Simulation summary

In the lab, Na2Te (Fm-3m) shows a volume of 32.42 Å³/atom (diffraction).
Q: What does PBE+D3 give for cubic disodium telluride in Fm-3m?
A: The volume is 30.8 Å³/atom.

Task: estimate the vdW-DF2 result for alpha-dibismuth trimolybdenum dodecaoxide (remark: it relaxed far from the starting structure).
Answer: lattice constant a 7.695 Å, lattice constant b 12.201 Å, lattice constant c 12.081 Å and cell angle β 108.67 degrees

In the lab, KOH (P21/m) shows a formation enthalpy of -424.8 kJ/mol (298 K).
Q: What does PBE0 give for monoclinic caustic potash in P2_1/c?
A: The energy of formation is -1.36 eV/atom.

In experiments on CeVO4 (I41/amd), the volume is 14.73 Å³/atom (diffraction).
Task: estimate the rev-vdW-DF2 result for tetragonal cerium(III) vanadate in I4_1/amd.
Answer: volume 14.4 Å³/atom